Calculations on monoclinic Ta4Co7Ag (No. 12) with DFT (PBEsol) yield a volume per atom of 13 Å³ per atom.
Calculations on rhombohedral Sb2Se2Te (No. 166) (+1% biaxial strain in the (0001) plane) with PBE+D3 yield a volume per atom of 30 Å³ per atom. As measured, unstrained Sb2Se2Te (R3m) has a volume of 28.79 Å³/atom (diffraction).
Calculations on cubic MnPd2As (No. 225) with DFT (PBEsol) yield a mass density of 9.627 g/cm³, a mean nearest-neighbour distance of 2.678 Å, an a of 6.184 Å and a mean distance between the arsenic site and the 8 closest atoms of 2.678 Å.
Calculations on tetragonal ordered InAs0.5P0.5 (No. 115) (+2.4% biaxial strain in the (001) plane) with GFN1-xTB (tight binding) yield a strain energy Es of 5.751 meV per atom and a half-trace of the in-plane stress tensor (compression negative) of 1.400 GPa.
Calculations on InSc4N5 (I4/m) with r2SCAN+D3(BJ)-ATM yield a mh* (harmonic average over directions) of 0.460 m_e, a GH of 149.5 GPa, a VRH Young's modulus of 362.7 GPa, a C11 of 393.0 GPa and a C12 of 114.1 GPa.
With DFT-LDA, we obtain for Ba2FeTaO6 (P4/mmm) a ΔEf of -2.9 eV atom⁻¹.
Calculations on SnSi5Ge6 (Pmm2) with PET-OMat-S (machine-learned potential) yield a volume per atom of 23 Å³ per atom.
Calculations on InGaS2 (R3m) with MACE-MPA-0+D3(BJ) (machine-learned potential) (remark: without LO-TO splitting) yield a highest phonon wavenumber at q = 0 (without LO–TO splitting) of 324 cm^-1.
Calculations on orthorhombic PtNiSi2 (No. 31) (+4.5% biaxial strain in the (010) plane) with MACE-MPA-0 (machine-learned potential) yield a strain energy Es of 34.50 meV per atom and a half-trace of the in-plane stress tensor (compression negative) of 8.289 GPa.
With PBE+D3(BJ), we obtain for tetragonal LaAgOS (lanthanum silver oxysulfide) (No. 129) a volume per atom of 18 Å³ per atom. Experimentally, LaAgOS (P4/nmm) has a volume of 18.74 Å³/atom (diffraction).
Calculations on KLaHfTiO6 (Pmm2) with DFT (PBEsol) yield an a of 3.987 Å, a b-axis length of 15.94 Å, a length of lattice vector c of 4.032 Å, a mass density of 6.486 g/cm³, a mean nearest-neighbour distance of 2.097 Å and a d_min(O–first shell) of 1.848 Å.
Calculations on trigonal ordered InSe0.75S0.25 (No. 156) with r2SCAN+D3(BJ) yield a calculated direct gap Eg,dir of 0.849 eV.
Calculations on CuInGeSe4 (I-4) with AM05 yield a calculated VBM–CBM gap of 0.7 eV. In experiments on CuInGeSe4 (tetragonal), the band gap is 1.26 eV.
With DFT (PBEsol), we obtain for cubic PtInAl (No. 216) an a of 6.157 Å, a mass density of 9.589 g/cm³ and a mean nearest-neighbour distance of 2.666 Å.
Calculations on cubic Ga3Te4 (No. 227) with PBE+D3(BJ) yield a N(E) within ~0.4 eV of EF of 0.297 states/eV per atom.
With DFT (PBE), we obtain for L12 PdCu3 (No. 221) a volume per atom of 13 Å³ per atom. Experimentally, PdCu3 (Pm-3m) has a volume of 12.56 Å³/atom (diffraction).
Calculations on orthorhombic ordered Zr0.5Ti4.5Ge3 (No. 38) with r2SCAN meta-GGA yield a N(E) within ~0.4 eV of EF of 0.665 states/eV per atom.
With PBEsol+D3(BJ), we obtain for hexagonal AlB2N3 (No. 187) (at 6 GPa) a volume per atom of 9 Å³ per atom.
Calculations on orthorhombic ordered Sr1.5Ca1.5AuHg (No. 38) with DFT (PBE) (remark: doubtful) yield a N(E) within ~0.2 eV of EF of 0.563 states/eV per atom.
Calculations on tetragonal PdNi3 (No. 123) with DFT (PBEsol) yield a net magnetization of 0.5 Bohr magnetons per atom. In experiments on Ni0.75Pd0.25 (alloy, Fm-3m), the saturation moment per atom is 0.59 μB.
With DFT-LDA, we obtain for tetragonal ZrCuSi2 (No. 129) a volume per atom of 15 Å³ per atom.
Calculations on LaPd2Si2 (I4/mmm) with DFT (PBE) (remark: without LO-TO splitting) yield a highest phonon wavenumber at q = 0 (without LO–TO splitting) of 357 cm^-1.
Calculations on baddeleyite-type TiO2 (P21/c) (+0.8% biaxial strain in the (001) plane) with PET-OMat-S (machine-learned potential) yield a strain energy Es of 1.311 meV per atom and a half-trace of the in-plane stress tensor (compression negative) of 2.568 GPa.
Calculations on cubic HfNiGe (No. 216) (+2% biaxial strain in the (001) plane) with MACE-MPA-0+D3(BJ) (machine-learned potential) (remark: without LO-TO splitting) yield a highest phonon wavenumber at q = 0 (without LO–TO splitting) of 222 cm^-1.